Calculated properties

## Cd3Zn2SeTe2S2 (space group Pm, monoclinic)
DFT-LDA results
remark: doubtful: it includes the strain energy of another functional's geometry
mixing energy relative to Cd3Zn2SeTe4 and Cd3Zn2SeS4 in the R3m structure: 29.22 meV per atom

## Nb2Cr3Co (space group R-3m), neutral Nb vacancy, 24-atom cell, from the pure elements
GGA-PBEsol results
E_f: 3.7 eV

## FePt3 (space group I4/mmm, tetragonal), point defect Fe_Pt^× (site 1 of 2), 32-atom supercell, Fe-rich conditions
GGA-PBEsol results
E_f: -0.5 eV

## Ru2Rh3CoAl6 (space group I4/mmm, tetragonal), point defect Ru_Al^× (next to 4 Rh and 4 Ru), supercell of 24 atoms
HSE12s results
remark: doubtful
net spin magnetisation per cell: 5.316 Bohr magnetons

## Zr3PtPd2Zn3 (space group P-62m, hexagonal)
GGA-PBEsol results
calculated band gap Eg: 0.0 eV

## MgCu2Se2 (11-20) surface (space group R-3m, rhombohedral), 3.9 Å slab
HSEsol results
calculated band gap Eg: 2.3 eV

## Ba2Mg2Sb2O (space group P63/mmc, hexagonal), point defect V_Sb^×, supercell of 42 atoms
GGA-PBEsol results
remark: doubtful
net spin magnetisation per cell: 0.334 Bohr magnetons
max. atomic spin moment ms: 0.008 Bohr magnetons

## monoclinic NiWO4
HSE results
remark: not the ground state
calculated largest Eg near the Fermi energy: 3.640 eV
calculated E_gap (HOMO-LUMO): 3.640 eV
max. atomic spin moment ms: 1.757 Bohr magnetons
measured: band gap = 2.97 eV (wolframite), ordered moment = 2.25 μB (for Ni, by neutron diffraction, on a single crystal)

## ordered Hf0.75Ti0.25N (space group C2/m, monoclinic)
r²SCAN results
density of electronic states g(E) within roughly 0.4 eV on either side of the Fermi level: 0.353 states/eV per atom

## Ir5CoAl4, film, in (110) orientation,, about 8 Å thick, with nickel in place of the outermost cobalt
HISS results
remark: doubtful: the cells may be in different spin or electronic states, so their differences needn't come from the stated change
magnetization M: 0.1 μB per atom

## AuAlS2 (010) surface (space group P2/c, monoclinic), 7.1 Å slab
mTASK results
CBM depth below vacuum: 2.9 eV

## FeCo3Ga2 (101) surface (space group P4/mmm, tetragonal), 10.8 Å slab
GGA-PBEsol results
density of electronic states g(E) within roughly 0.2 eV on either side of the Fermi level: 0.577 states/eV per atom
spin polarisation in the vicinity of the Fermi level: -13.04 %
max. atomic spin moment ms: 2.778 Bohr magnetons

## PtNi2Si4 (space group R-3m), (11-20) surface, 7.3 Å film
r²SCAN results
mean distance to the closest neighbouring atom: 2.297 Å
slab thickness d between the centres of the outermost atoms: 5.620 Å
shortest interatomic distance: 2.212 Å

## La8Rh3Co (space group R-3m, rhombohedral)
r²SCAN results
lattice parameter a: 8.440 Å
length of lattice vector c: 18.43 Å

## Y3Ag2In (110) surface (space group P4/mmm, tetragonal), 10.2 Å slab
HSE results
remark: doubtful: it includes the strain energy of another functional's geometry
surface energy σ: 1.0 J m⁻²

## La3AuAl3 (space group C2/m, monoclinic), point defect Au_Al^× (next to 2 Al), supercell of 42 atoms
v2-sregTM results
density of electronic states g(E) within roughly 0.4 eV on either side of the Fermi level: 0.673 states/eV per atom